Calculated properties

Y4SrSe5(110) in C2/m (thickness t = 7.7 Å) was studied in HSEsol, where its electronic density of states near the Fermi level (within about 0.2 eV) equals 0.440 states/eV per atom.
Ge(As) (site 1 of 2) in Mo3K2As3 in P-6m2 (sublattice concentration 1/12) was studied in r2SCAN+D3(BJ), where its electronic density of states near the Fermi level (within about 0.4 eV) equals 0.482 states/eV per atom.
A neutral Al vacancy (site 2 of 4) in Al7P6As in Imm2 (28-atom cell) was studied in DFT-PBEsol, where its average outward relaxation of the first-neighbor shell around the defect equals -0.097 Å and its maximum host-atom displacement equals 0.227 Å.
Within DFT-r2SCAN, SnAgGe2Te4 in P2/m is found to have an electronic density of states near the Fermi level (within about 0.4 eV) of 0.375 states/eV per atom.
Within PET-MAD-S 1.6 (machine-learned potential), S(P) (8-fold site) in Pd4Zr3P4 in Immm (sublattice concentration 1/12) is found to have a substitutional energy of 0.1 eV.
Within optB86b-vdW, WMoS2Se2 in P2/m is found to have a theoretical VBM–CBM gap of 0.8 eV. Experimentally, WMoS2Se2 (alloy, P63/mmc) has an optical gap of 1.74 eV (nanostructure, UV-Vis absorbance).
Within r2SCAN+SOC, neutral v(Zr) in RhMoZrHf in F-43m (32-atom supercell, referenced to the pure elements) is found to have a formation energy of 4.9 eV.
Within DFT (LDA), a two-dimensional crystal of ThOHCl in R-3m (layer count 1) is found to have an ionisation energy of 8.0 eV.
Within rMS-RPBEl, ilmenite-type zinc metagermanate in R-3 is found to have a theoretical VBM–CBM gap of 2.5 eV.
Within rev-vdW-DF2, a sheet of Tl2O in R-3m (4 layers) is found to have a theoretical VBM–CBM gap of 0.8 eV.
Se(S) (4-fold site) in Ti4MgS8 in R-3m (x_Se = 12.5%) was studied in r2SCAN-L, where its electronic density of states near the Fermi level (within about 0.4 eV) equals 0.530 states/eV per atom.
Within HSE06+D3(BJ), V4O9N in P1 (middle dopant pair) (remark: doubtful) is found to have a theoretical largest energy gap near the Fermi level of 1.561 eV.
Co2TiSc(110) in Fm-3m (thickness t = 4.3 Å) was studied in DFT-PBEsol, where its magnetic moment equals 0.0 μB per atom.
Within GAM, CuAg7 in P-1 (remark: doubtful: the k-mesh, or the interpolation on it, may be too coarse) is found to have an electronic density of states near the Fermi level (within about 0.4 eV) of 0.243 states/eV per atom.
Hg5S2Te3(100) in I-4m2 (thickness t = 8.9 Å) was studied in DFT (LDA) (remark: doubtful: the cells may differ in a second way, such as a distortion that only some of them made, so their differences needn't come from the stated change), where its theoretical VBM–CBM gap equals 0.3 eV.
Within DFT-PBEsol, NbTa3VC5 in R3m is found to have a compression modulus of 332 GPa.
Al substituting for Si (next to 4 Ni and 6 V) in VNiSi in P3m1 (1 in 12) was studied in N12 (remark: doubtful: it includes the strain energy of another functional's geometry), where its substitutional energy equals 0.8 eV.
Within HSE12s, the (100) surface of Nb3Rh7 in C2/m (20.6 Å film) is found to have a theoretical VBM–CBM gap of 0.0 eV.
Neutral v(Ga) (site 2 of 4) in Ga10NiCe2 in I4/mmm (26-atom supercell, referenced to the pure elements) was studied in DFT-PBEsol (remark: doubtful), where its formation energy equals 0.0 eV.
In2Ag2Au7(110) in C2/m (thickness t = 18.6 Å) was studied in HISS, where its electronic density of states near the Fermi level (within about 0.2 eV) equals 0.240 states/eV per atom.
The (001) surface of ScHfZr2 in Pnma (19.2 Å film) was studied in DFT-PBEsol, where its electronic density of states near the Fermi level (within about 0.2 eV) equals 0.989 states/eV per atom.
BaKSb(10-10) in P6_3/mmc (thickness t = 10.3 Å) was studied in DFT-PBEsol, where its surface energy per unit area equals 0.8 J/m^2.
Al2InSc2N5(010) in Imm2 (thickness t = 8.8 Å) was studied in DFT-HSE06, where its mean NN distance equals 2.116 Å, its separation of the film's two opposite outermost atomic planes equals 6.800 Å and its shortest interatomic distance d_min equals 2.028 Å.
Within optB88-vdW, a neutral Pt interstitial in Y2Pt6P in C2/m (36-atom cell) is found to have an electronic density of states near the Fermi level (within about 0.4 eV) of 0.398 states/eV per atom.